Calculated properties

According to G₀W₀@r²SCAN, monoclinic NiP2 (at the r²SCAN equilibrium geometry) has a computed bandgap energy of 0.60 eV. When NiP2 (C2/c) is measured, the band gap is 0.5 eV (monoclinic, polycrystal, thermal gap extrapolated to 0 K, resistivity vs temperature).

According to G₀W₀@HSE06, Cs2AgSbCl6 double perovskite [Fm-3m] (on the r2SCAN+rVV10 structure) has a computed bandgap energy of 3.20 eV.

At the GW (G₀W₀@r²SCAN) level, chalcopyrite InCuTe2 shows a computed bandgap energy of 0.96 eV. As measured, it has a band gap of 0.95 eV (chalcopyrite, 298 K).

At the GW (G₀W₀@r²SCAN) level, GaInAg2Te2Se2 [C2, No. 5] shows a computed bandgap energy of 1.31 eV.

According to HSE06 hybrid DFT, Ce2AgO2S2 [P-3m1] has a computed bandgap energy of 0.20 eV.

According to HSE06 hybrid DFT, a random solid solution of Lu2Ru0.5Ti1.5O7 [Fd-3m, No. 227] has a computed bandgap energy of 2.25 eV.

According to HSE06, corrected for spin-orbit coupling, rhombohedral Bi2Se3 [R-3m] has a computed bandgap energy of 0.57 eV. As measured, it has a band gap of 0.22 eV (rhombohedral tetradymite, 10 K, luminescence).

According to r²SCAN+rVV10, Ba2As [Fm-3m, No. 225] has a computed bandgap energy of 0.00 eV.

According to GW (G₀W₀@r²SCAN), chalcopyrite CuBSe2 has a computed bandgap energy of 2.55 eV.

At the HSE06 hybrid DFT level, CaCoO5As [P2_12_12_1, No. 19] shows a computed bandgap energy of 3.13 eV.

At the GW (G₀W₀@HSE06) level, ordered Cd0.8Zn0.2O [I4, No. 79] shows a computed bandgap energy of 1.60 eV. Experiment gives Cd0.8Zn0.2O (alloy, Fm-3m) an optical gap of 2.52 eV (film, Optical gap).

According to evGW0, zircon-type VYO4 (at the r²SCAN equilibrium geometry) has a computed bandgap energy of 5.46 eV. Measurements on it find a band gap of 3.7 eV (host lattice of activated phosphor).

At the evGW0 level, Ruddlesden-Popper Sr2TiO4 [I4/mmm] (on the r2SCAN structure) shows a computed bandgap energy of 4.25 eV. Experiment gives Sr2TiO4 (I4/mmm) a band gap of 3.25 eV (powder, photoelectrochemical photocurrent spectrum).

At the HSE06 hybrid DFT level, MnLaN2 [C2, No. 5] shows a computed bandgap energy of 0.78 eV.

At the GW (G₀W₀@r²SCAN) level, delafossite TaCuN2 shows a computed bandgap energy of 1.22 eV. Measurements on it find a band gap of 1.5 eV (delafossite, powder, diffuse reflectance).

At the GW (G₀W₀@r²SCAN) level, chalcopyrite InAgSe2 shows a computed bandgap energy of 1.05 eV. In experiments on it, the band gap is 1.24 eV (chalcopyrite).

According to HSE06 hybrid DFT, Pu2PaRb3S6 [C2/m, No. 12] has a computed bandgap energy of 0.42 eV.

According to HSE06 hybrid DFT, Cr2InBaO8 [P-3, No. 147] has a computed bandgap energy of 0.51 eV.

According to HSE06 hybrid DFT, Cu2KCl4 [Fddd, No. 70] has a computed bandgap energy of 0.19 eV.

At the GW (G₀W₀@r²SCAN) level, GaInAg2Te4 [I-4, No. 82] shows a computed bandgap energy of 1.27 eV. Measurements on AgGa0.5In0.5Te2 (alloy, I-42d) find a band gap of 1.14 eV (film, optical absorption).

At the G₀W₀@HSE06 level, Ti2Sm2O5S2 [I4/mmm, No. 139] (at the r²SCAN equilibrium geometry) (remark: 4f levels left out) shows a computed bandgap energy of 2.50 eV. Experiment gives it a band gap of 2.0 eV.

At the HSE06 hybrid DFT level, SnNpK2Cl8 [P2/m, No. 10] shows a computed bandgap energy of 1.92 eV.

According to G₀W₀@PBE, ceria (CeO2) [Fm-3m, No. 225] (at the r²SCAN equilibrium geometry) has a computed bandgap energy of 3.43 eV. When CeO2 (Fm-3m) is measured, the optical gap is 3.25 eV (from O 2p to Ce 4f states, at an unstated temperature, by diffuse reflectance).

At the HSE06 hybrid DFT level, CeBa2RbBr8 [P2/m, No. 10] shows a computed bandgap energy of 4.84 eV.

According to GW (G₀W₀@r²SCAN), TaCuS3 [Pnma, No. 62] has a computed bandgap energy of 1.17 eV. Experimentally, TaCuS3 (Pnma) has an optical gap of 1.0 eV (roughly, at an unstated temperature, by diffuse reflectance, on a powder).

At the HSE06 hybrid DFT level, RhKCs2OF5 [I4mm, No. 107] shows a computed bandgap energy of 2.06 eV.

According to G₀W₀@HSE06, Cu2CsI3 [Cmcm, No. 63] (using the r2SCAN-rVV10 relaxed structure) has a computed bandgap energy of 4.13 eV.

According to G₀W₀@r²SCAN, plus r²SCAN's shift by spin-orbit coupling, Cu3SbSe3 [Pnma] (on the r2SCAN structure) has a computed bandgap energy of 1.27 eV. Experiment gives it an optical gap of 0.95 eV (roughly, from a Tauc plot for an indirect gap, at room temperature, by optical absorption, on a powder).

According to HSE06 hybrid DFT, VFeSe3 [P2_1, No. 4] has a computed bandgap energy of 1.48 eV.

At the GW (G₀W₀@r²SCAN) level, LaHBr2 [P6_3/mmc, No. 194] shows a computed bandgap energy of 5.74 eV.

At the GW (G₀W₀@r²SCAN) level, CuLaS2 [P2_1/c, No. 14] shows a computed bandgap energy of 2.24 eV.

According to GW (G₀W₀@r²SCAN), CuAl2AsSe2 [I-4m2] has a computed bandgap energy of 2.07 eV.